DFT results

DFT (PBE) predicts that ScTa in P4/mmm has a density of 9.287 g/cm^3, a mean nearest-neighbor separation of 2.898 Å, an a-axis length of 2.898 Å, a lattice parameter c of 4.808 Å and an average Sc-site bond length (12 nearest neighbors) of 3.072 Å.

Measurements on Li8SiO6 (P63cm) find a = 5.424, c = 10.626 Å (diffraction). DFT (PBEsol) predicts that Li8SiO6 in P63cm has a density of 2.226 g/cm^3, a mean nearest-neighbor separation of 1.841 Å, an a-axis length of 5.398 Å, a lattice parameter c of 10.62 Å and an average Si-site bond length (4 nearest neighbors) of 1.651 Å.

DFT (LDA) predicts that CuInSn in Cm has a density of 8.072 g/cm^3, a mean nearest-neighbor separation of 2.689 Å, an a-axis length of 14.62 Å, a length of lattice vector b of 4.438 Å, a lattice parameter c of 6.235 Å and a conventional unit cell angle β of 115.0 °.

DFT (PBE) gives CaIrO3 (calcium iridate) in I4/mcm a density of 7.730 g/cm^3, a mean nearest-neighbor separation of 2.076 Å, an a-axis length of 5.564 Å, a lattice parameter c of 7.780 Å and an average Ir-site bond length (6 nearest neighbors) of 2.020 Å.